At the optB88-vdW level, bcc strontium (+0.75% (111) biaxial strain) shows a mean atomic volume of 52.2 A^3/atom. When unstrained Sr (Fm-3m) is measured, the volume is 56.32 Å³/atom (diffraction).
According to r²SCAN+rVV10, carbon disulfide (CS2) in Cmce (under an applied pressure of 4 GPa) has a mean atomic volume of 19.7 A^3/atom.
At the PET-OMAD-S (machine-learned potential) level, Ta7 Zn6 in R-3m shows a mean atomic volume of 15.5 A^3/atom.
At the rVV10 level, Br2 I6 Nb1 Ta1 in C2 (under uniaxial strain of -1.5% in the [010] direction) shows a mean atomic volume of 34.3 A^3/atom.
According to DFT (PBEsol), Ir3 Y2 Zr1 in P4/mmm has a mean atomic volume of 18.7 A^3/atom.
At the DFT (PBEsol) level, BaSrSe2O8 in P-3m1 shows a mean atomic volume of 18.5 A^3/atom.
At the rMS-RPBEl level, Al1 Eu1 In2 Mn1 in P4/mmm (remark: doubtful) shows a mean atomic volume of 24.2 A^3/atom.
At the PET-MAD-S 1.6 (machine-learned potential) level, Cd1 Hg1 S1 Te1 in P3m1 shows a mean atomic volume of 30.3 A^3/atom.
According to PBEsol+U, Cs2 I6 U1 in P-3m1 has a mean atomic volume of 45.2 A^3/atom.
At the r2SCAN meta-GGA level, Mg1 Te7 Zn6 in R3m (+2.25% (11-20) biaxial strain) shows a mean atomic volume of 30.1 A^3/atom.
At the OFR2 level, As1 B2 P3 Sb2 in P3m1 shows a mean atomic volume of 18.1 A^3/atom.
At the r²SCAN+rVV10 level, Fe1 O6 Pb2 Sn1 in R-3 (R-3 chemical order, 0% hetero-pairs) shows a mean atomic volume of 15.5 A^3/atom.
At the r2SCAN meta-GGA level, ordered Al0.75Ga0.25O in C2 shows a mean atomic volume of 12.8 A^3/atom.
According to HSE06 hybrid DFT, Br6 Cs2 K1 Y1 in Fm-3m (+2.4% (001) biaxial strain) has a mean atomic volume of 43.5 A^3/atom.
According to DFT (PBEsol), Ag4 La5 Si1 in P4/mmm has a mean atomic volume of 26.0 A^3/atom.
According to GFN1-xTB (tight binding), Cu6 Ni1 in C2/m (under uniaxial strain of +1.5% in the [010] direction) has a mean atomic volume of 13.7 A^3/atom.
According to DFT (PBEsol), ordered InTe0.5S0.5 in P4/mmm has a mean atomic volume of 25.8 A^3/atom.
According to DFT (PBEsol), Mo1 Ta4 Zr1 in Amm2 has a mean atomic volume of 17.8 A^3/atom.
At the GAM level, Cu2 Ni5 Ti1 in I4/mmm shows a mean atomic volume of 11.8 A^3/atom.
At the DFT (PBEsol) level, Heusler NbCo2Al in Fm-3m shows a mean atomic volume of 12.8 A^3/atom.
At the r2SCAN meta-GGA level, As1 La1 Pd1 Rh1 Sb1 in P4/nmm (-1.5% (001) biaxial strain) shows a mean atomic volume of 20.4 A^3/atom.
According to MACE-MPA-0 (machine-learned potential), Al3 Pt1 W2 in R-3m has a mean atomic volume of 14.4 A^3/atom.
At the DFT (PBEsol) level, Fe2 O3 Pr2 Se2 in I4/mmm shows a mean atomic volume of 15.4 A^3/atom.
At the r2SCAN meta-GGA level, Br1 Ca1 P1 Sr1 in R3m shows a mean atomic volume of 29.6 A^3/atom.